DFT results

NiAs-type AuSn was studied in r²SCAN, where its volume equals 23.1 Å³ per atom. In experiments on it, the volume is 22.35 Å³/atom (diffraction). Within BLYP, Nb<sub>3</sub>Se<sub>5</sub>Cl<sub>7</sub> [P2<sub>1</sub>/m, monoclinic] (remark: it relaxed far from the starting structure) is found to have a volume of 74.7 Å³ per atom. When it is measured, the volume is 24.81 Å³/atom (diffraction). SrIn2As2 [P63/mmc] was studied in RPBE, where its volume equals 30.5 Å³ per atom. Within PBE0, A-type lanthanum oxide is found to have a volume of 16.3 Å³ per atom. In the lab, La2O3 (Ia-3) shows a volume of 18.62 Å³/atom (diffraction). the strontium magnesium tin selenide SrMgSnSe<sub>4</sub> [Fdd2, orthorhombic] was studied in HSE06+D3, where its volume equals 27.3 Å³ per atom. Experimentally, SrMgSnSe4 (Fdd2) has a volume of 28.47 Å³/atom (293 K, diffraction). Within vdW-DF3-opt2, GdAg<sub>2</sub> intermetallic [I4/mmm, tetragonal] is found to have a volume of 21.6 Å³ per atom. When GdAg2 (I4/mmm) is measured, the volume is 21.84 Å³/atom (diffraction). Within PBEsol, thallium selenoiodide (Tl<sub>6</sub>SeI<sub>4</sub>) [P4/mnc, tetragonal] is found to have a volume of 35.8 Å³ per atom. Measurements on it find a volume of 37.04 Å³/atom (diffraction). Within r2SCAN+rVV10, ZrAu<sub>2</sub> intermetallic [I4/mmm, tetragonal] is found to have a volume of 18.5 Å³ per atom. Within r²SCAN, CaAl2Si2O7(OH)2·H2O [Cmcm] is found to have a volume of 8.9 Å³ per atom. In experiments on it, the volume is 8.88 Å³/atom (295 K, diffraction). AlB2-type titanium diboride [P6/mmm, hexagonal] was studied in RPBE, where its volume equals 8.7 Å³ per atom. In experiments on it, the volume is 8.55 Å³/atom (diffraction). Within AM05, 9R-barium ruthenate [R-3m, rhombohedral] is found to have a volume of 13.5 Å³ per atom. Experiment gives BaRuO3 (R-3m) a volume of 13.78 Å³/atom (diffraction). Within SCAN, Cs<sub>2</sub>W<sub>3</sub>O<sub>9</sub>(TeO<sub>3</sub>) [P6<sub>3</sub>, hexagonal] is found to have a volume of 16.1 Å³ per atom. When it is measured, the volume is 16.03 Å³/atom (296 K, diffraction).